| Crystal | Symmetry | Method | Reuss bulk modulus at 300 K by a learned potential [GPa] | experiment |
|---|---|---|---|---|
| CsSrOs₄P₄ (cesium strontium osmium phosphide) | P4/mmm, No. 123 | PET-OMAD, Reuss's bound at 300 K (on a structure that the potential relaxed and DFT didn't) | 52 | - |
| NbCoB₃ (niobium cobalt boride) | Cmcm, No. 63 | a learned potential, Reuss's bound at 300 K, on a structure that the potential relaxed and DFT didn't | 281 | - |
| TiP₂S₆ | Fdd2, No. 43 | a learned potential, Reuss's bound at 300 K, on a structure that the potential relaxed and DFT didn't | 14.5 | - |
| filled skutterudite YOs₄P₁₂ | - | a learned potential, Reuss's bound at 300 K, on a structure that the potential relaxed and DFT didn't | 187 | bulk modulus = 189 GPa (synchrotron powder XRD in diamond anvil cell to 10 GPa) |
| Ti2AlB2 | P-6m2 | PET-MAD, Reuss's bound at 300 K (on a structure that the potential relaxed and DFT didn't) | 125 | - |
| TaOsSb | F-43m | PET-OMAD, Reuss's bound at 300 K (on a structure that the potential relaxed and DFT didn't) | 187 | - |
| MgPd₆BBi | P4₂/mmc, No. 131 | a learned potential, Reuss's bound at 300 K, on a structure that the potential relaxed and DFT didn't | 142.4 | - |
| Zr₇Sn intermetallic | P6̄m2, No. 187 | a learned potential, Reuss's bound at 300 K, on a structure that the potential relaxed and DFT didn't | 100.9 | - |
| Y₂Cu₂In intermetallic | P4/mbm, No. 127 | a learned potential, Reuss's bound at 300 K, on a structure that the potential relaxed and DFT didn't | 75.2 | - |
| RbK₄AgSb₂ (rubidium potassium silver antimonide) | R3̄m, No. 166 | a learned potential, Reuss's bound at 300 K, on a structure that the potential relaxed and DFT didn't | 14.9 | - |
| Cs₄MnZr₂Cl₁₂ (cesium manganese zirconium chloride) | R3̄m, No. 166 | a learned potential, Reuss's bound at 300 K, on a structure that the potential relaxed and DFT didn't | 11.8 | - |
| Pd₃HgH (palladium mercury hydride) | Pm3̄m, No. 221 | PET-OMAD, Reuss's bound at 300 K, on a structure that the potential relaxed and DFT didn't | 152.7 | - |
| Ga₅Si₁₁As₄ | P4̄m2, No. 115 | a learned potential, Reuss's bound at 300 K, on a structure that the potential relaxed and DFT didn't | 84.8 | - |
| Rh5Cd2ZnB2 | P4/mbm | a learned potential, Reuss's bound at 300 K, on a structure that the potential relaxed and DFT didn't | 184.9 | - |
| HfTi₂N (hafnium titanium nitride) | Cmmm, No. 65 | PET-OMat, Reuss's bound at 300 K (on a structure that the potential relaxed and DFT didn't) | 135 | - |
| Ir2ZnGe | Fm-3m | a learned potential, Reuss's bound at 300 K, on a structure that the potential relaxed and DFT didn't | 231.4 | - |
| TiTaOs₂ intermetallic | Fm3̄m, No. 225 | PET-OMAD, Reuss's bound at 300 K (on a structure that the potential relaxed and DFT didn't) | 253 | - |
| Zr₅ZnSn₃ intermetallic | P6₃/mcm, No. 193 | a learned potential, Reuss's bound at 300 K, on a structure that the potential relaxed and DFT didn't | 115.1 | - |
| Y₃TiBi₅ intermetallic | P6₃/mcm, No. 193 | a learned potential, Reuss's bound at 300 K, on a structure that the potential relaxed and DFT didn't | 63.5 | - |
| RbPd₅P₃ (rubidium palladium phosphide) | Cmcm, No. 63 | a learned potential, Reuss's bound at 300 K, on a structure that the potential relaxed and DFT didn't | 88 | - |
| Tm₄IrHg₃ intermetallic | Im3̄m, No. 229 | a learned potential, Reuss's bound at 300 K, on a structure that the potential relaxed and DFT didn't | 88.5 | - |
| LuFe₂B₆ (lutetium iron boride) | Immm, No. 71 | a learned potential, Reuss's bound at 300 K, on a structure that the potential relaxed and DFT didn't | 224.6 | - |
| Li₄MnZr₂Br₁₂ (lithium manganese zirconium bromide) | C2/m, No. 12 | a learned potential, Reuss's bound at 300 K, on a structure that the potential relaxed and DFT didn't | 14.4 | - |
| RbCuO (rubidium copper oxide) | Cmcm, No. 63 | PET-OMAD, Reuss's bound at 300 K (on a structure that the potential relaxed and DFT didn't) | 21 | - |